DFT results

Formula	Symmetry	System	Theory	Remark	Result	experimental value
cobalt distannide	I4/mcm	-	PBEsol	-	formation energy -0.14 eV per atom	-
Hg2SnPbAs4	I-42m	-	SevenNet-0 (machine-learned potential)	-	elastic constant C44 10.84 GPa; Poisson's ratio (Hill average) 0.398; longitudinal speed of sound in a polycrystal 2.800 km/s; transverse speed of sound in a polycrystal 1.154 km/s; elastic Debye temperature 123.5 K	-
delafossite silver aluminate	R-3m	-	PBEsol	-	bulk modulus 171 GPa	-
Ba2Eu2InGa3Al4	I4mm	-	PBEsol	-	density of states within about 0.4 eV of the Fermi level 1.192 states/eV per atom; spin polarisation near the Fermi level 74.30 %; shear modulus (Hill average) 23.35 GPa; Young's modulus (Hill average) 57.41 GPa; elastic constant C11 86.73 GPa; elastic constant C12 2.08 GPa	-
CsC2N2Br	R-3m	-	r2SCAN	without LO-TO splitting	highest zone-center phonon frequency 2207 cm⁻¹	-
Sc2SSe2	Immm	-	MS0	-	volume 23.8 Å³ per atom	-
ZnAu2Al	P4/mmm	-	HSE06	-	bulk modulus 128 GPa	-
ScCoIr2B2	Cccm	-	GAM	-	volume 11.9 Å³ per atom	-
GeGaAsS	P3m1	-	rev-vdW-DF2	-	hole mass (harmonic mean over directions) 0.281 m_e; shear modulus (Hill average) 20.83 GPa; Young's modulus (Hill average) 51.37 GPa; elastic constant C11 108.8 GPa; elastic constant C12 23.82 GPa	-
BaCu2HfS4	I222	-1.2% uniaxial strain along [100]	DD-RSH-CAM	-	theoretical smallest direct gap 3.195 eV	-
Cd2HgBeS4	R3m	-	PBEsol	-	volume 22.1 Å³ per atom	-
α′-Ag3In	-	+3.6% shear strain between [110] and [001]	r2SCAN	without LO-TO splitting	highest zone-center phonon frequency 151 cm⁻¹	-
RbAuSe	Cmcm	-	GW (G₀W₀@PBE)	-	theoretical band gap 2.97 eV	-
Cd2Hg2ZnSe5	Cm	-0.75% biaxial strain in the (001) plane	PBEsol	without LO-TO splitting	highest zone-center phonon frequency 210 cm⁻¹	-
ZrTi2S5Se	Cm	-	HSE06	doubtful: it includes the strain energy of another functional's geometry	formation energy -1.51 eV per atom	-
WMo2S5Se	P3m1	-	r2SCAN+D3(BJ)	-	volume 18.3 Å³ per atom	-
Hg2Cd2Se3Te	Pm	-	r2SCAN	-	shear modulus (Hill average) 13.44 GPa; Young's modulus (Hill average) 36.81 GPa; Poisson's ratio (Hill average) 0.369; longitudinal speed of sound in a polycrystal 3.115 km/s; transverse speed of sound in a polycrystal 1.417 km/s; elastic Debye temperature 151.9 K	-
La3CuSnSe7	P63	-2.4% biaxial strain in the (0001) plane	r2SCAN	-	lowest optical phonon at the zone centre (negative if imaginary) 28.66 cm⁻¹; mean electronic relative permittivity 7.920; long-wavelength refractive index (mean over directions) 2.814	-
scandium aluminate	P21/m	-1.5% biaxial strain in the (100) plane	r2SCAN	-	lattice constant a 5.218 Å; lattice constant b 3.187 Å; lattice constant c 7.323 Å; density 3.415 g/cm³; mean distance to the nearest neighbour 1.841 Å; shortest distance from O to its first shell of neighbours 1.752 Å	unstrained ScAlO3 (perovskite, Pnma): density 4.28 g/cm³
Cu3AsSe4	I-42m	-0.8% uniaxial strain along [001]	HSE06	doubtful	theoretical smallest direct gap 0.393 eV	unstrained Cu3AsSe4 (I-42m): band gap 0.88 eV (298 K)
LaBiO2S	P3m1	-	r2SCAN	doubtful	hole mass (harmonic mean over directions) 1.067 m_e	-
distrontium cuprate	Immm	-2% uniaxial strain along [001]	HISS	-	theoretical band gap 0.00 eV	unstrained Sr2CuO3 (single-chain cuprate, Immm): band gap 1.5 eV
Pb4At5I3	Cm	-	rVV10	-	formation energy -0.80 eV per atom	-
RbKAu2SeS	Amm2	-	PET-MAD-S 1.6 (machine-learned potential)	-	formation energy -0.87 eV per atom	-
CaMgSe2	P4/mmm	-	optB88-vdW	-	hole mass (harmonic mean over directions) 0.331 m_e	-
SrLaBiS	R3m	-	HSE06	-	formation energy -1.69 eV per atom	-
MgYAgCu	F-43m	-	PET-OMat-S (machine-learned potential)	without LO-TO splitting	highest zone-center phonon frequency 206 cm⁻¹	-
ordered Hg0.75Zn0.25Te	Amm2	at 4 GPa	LDA	-	volume 30.0 Å³ per atom	-
Sc2InGaO6	P-3m1	-	LDA	-	hole mass (harmonic mean over directions) 0.689 m_e	-
BaSrCuAg	F-43m	-	PET-OMat-S (machine-learned potential)	-	formation energy -0.09 eV per atom	-
SnSTe	I212121	-1% uniaxial strain along [100]	HSE06	-	lowest optical phonon at the zone centre (negative if imaginary) 16.90 cm⁻¹	-
ordered MgAs0.5P3.5	P1	-	HSE06	-	longest distance from As to its first shell of neighbours 2.297 Å	-